InTaS2 (space group No. 187) was studied in r²SCAN, where its lattice parameter a equals 3.309 Å, its c-axis lattice parameter equals 8.820 Å, its theoretical density equals 7.146 g cm⁻³ and its avg. NN distance rNN equals 2.562 Å.

Within GGA-PBEsol, HgSrO2 (space group No. 166) is found to have an elastic constant C33 of 193.6 GPa, an elastic constant C44 of 5.18 GPa and a Poisson's ratio νH in the Hill approximation of 0.387.

fluorite-type barium fluoride was studied in GW (G0W0@PBE), where its calculated min. direct gap equals 9.840 eV. Experiment gives it a smallest direct gap of 11.0 eV (far-UV reflectance).

B1 thallium chloride was studied in GGA-PBEsol, where its compression modulus equals 23 GPa. When TlCl (cubic, Pm-3m) is measured, the bulk modulus is 23.6 GPa (single crystal, 293 K, from single-crystal elastic constants).

Sc2InN3 (space group I4/mmm) was studied in GGA-PBEsol, where its calculated min. direct gap equals 0.461 eV.

Within PBE+D2, L12 ScAl3 (space group Pm-3m) (at 2.5 GPa) is found to have a density of states within about 0.2 eV of the Fermi energy of 0.307 states/eV per atom and an average electron speed at the Fermi level of 7.566 10⁵ m/s.

Within SevenNet-0 (machine-learned potential), Ti2HfN3 (space group No. 164) is found to have a lowest optical-branch frequency at the BZ center (negative for an imaginary mode) of 119.4 cm-1.

Within GGA-PBEsol, Al3Ag (space group No. 166) (at the lattice parameters of NiAl3) is found to have a density of states within about 0.2 eV of the Fermi energy of 0.382 states/eV per atom.